Simulation summary

DFT-PBE run on Ni8CoFe2Mn in Pmm2, -2.4% uniaxial strain along [010] finished: volume = 11.1 Å³ per atom
DFT-PBE run on Si3C5 in P-43m, -1.5% biaxial strain in the (001) plane finished: volume = 9.1 Å³ per atom
PET-MAD-S 1.6+D3(BJ) (machine-learned potential) run on cubic rubidium hexaiodoplatinate, -1.5% biaxial strain in the (001) plane finished: volume = 38.0 Å³ per atom [observed: unstrained Rb2PtI6 (Fm-3m): volume = 39.20 Å³/atom (diffraction)]
vdW-DF-cx run on AlInAsSb in Pmm2 finished: volume = 29.1 Å³ per atom